Computed values

manganese aluminum boride MAB phase (uniaxial strain ε = +1% along [100]) was studied in PBEsol+DMFT, where its largest lasting moment of a d shell in the paramagnet equals 0.491 μB, its largest instantaneous moment of a d shell equals 1.877 μB and its mass enhancement of the quasiparticles equals 1.649. Within MACE-MPA-0 (machine-learned potential), SnMg2GeAs4 in I-4 (remark: without LO-TO splitting) is found to have a top optical phonon of 287 cm-1. Ga2Al3P3Bi2 in Imm2 was studied in PET-OMAD-S (machine-learned potential), where its energy of formation equals -0.2 eV/atom. Within r²SCAN, ZnAu2Sr2Si5 in Amm2 (uniaxial strain ε = +0.5% along [100]) (remark: without LO-TO splitting) is found to have a top optical phonon of 351 cm-1. Within HSE, Al3Ge in Fm-3m (remark: without LO-TO splitting) is found to have a top optical phonon of 232 cm-1. Within GGA-PBEsol, SnZn2SiAs4 in I-42m (biaxially strained by -0.8% in the (001) plane) is found to have a volume of 23 Å³/atom. Ti2SiC in P4/mmm (uniaxial strain ε = -0.5% along [100]) was studied in DFT-LDA (remark: without LO-TO splitting), where its top optical phonon equals 564 cm-1. Pb6Se2S3 in C2 was studied in HSE, where its volume equals 29 Å³/atom. Within r²SCAN, VZrCrRu in P4mm (remark: doubtful) is found to have a net moment of 0.2 μB/atom. Within HSE, AcCsF4 in P4/mmm (uniaxial strain ε = +1% along [001]) is found to have a calculated band gap of 8.0 eV. AlSc2N3 in I4/mmm was studied in HSE, where its lattice constant a equals 3.111 Å, its lattice constant c equals 12.99 Å, its density equals 4.199 g/cm³, its mean distance to the nearest neighbour equals 2.085 Å, its shortest distance from Al to its first shell of neighbours equals 2.064 Å and its longest distance from Al to its first shell of neighbours equals 2.199 Å. yttrium pyrogermanate (Y2Ge2O7) in C2/m was studied in r²SCAN, where its volume equals 14 Å³/atom. Experimentally, Y2Ge2O7 (P43212) has a volume of 13.01 Å³/atom (295 K, diffraction).